[DFT-PBEsol] B6La in Pm-3m, No. 221, at 6 GPa: volume = 9.8 Å³ per atom [measured: B6La (Pm-3m) at ambient pressure: volume = 10.26 Å³/atom (diffraction)]
[HSE06@PBE] O6Si2Sn in C2, No. 5: calculated band gap = 5.22 eV
[DFT-PBE] Se10Ti4Zr in P-3m1, No. 164 (remark: doubtful: it includes the strain energy of another functional's geometry): energy of formation = -1.14 eV per atom
[PBE+D3(BJ)] MoSe6SnTa in P3m1, No. 156, at 4 GPa: density of states within about 0.2 eV of the Fermi level = 0.346 states/eV per atom
[DFT-HSE06] Ge3SiO8 in Immm: calculated band gap = 3.85 eV
[DFT (LDA)] BaCaO6Zr2 in Pm, No. 6: hole mass (harmonic mean over directions) = 1.642 m_e
[AM05] AlGaSb2 in P3m1, No. 156: calculated band gap = 0.16 eV
[PBE+D3(BJ)] GaAl3N4 in Pm, -3% uniaxial strain along [100], other dimensions held: hole mass (harmonic mean over directions) = 0.650 m_e
[PET-MAD-S 1.6 (machine-learned potential)] Hg3ZnCdSeTe4 in Cm, +1.6% biaxial strain in the (010) plane: volume = 33.3 Å³ per atom
[DFT-PBE] VFeNiGe in F-43m (remark: doubtful): energy of formation = -0.17 eV per atom
[DFT-PBE] TaNbO5 in Pmc21 (remark: doubtful): mean electron mass = 0.79 electron masses
[PET-OMat-S (machine-learned potential)] Ga3InO6 in Cm, No. 8, -3% uniaxial deformation along [001], cell otherwise fixed: energy relative to the unstrained cell = 8.675 meV/atom, uniaxial stress, positive in tension = -7.749 GPa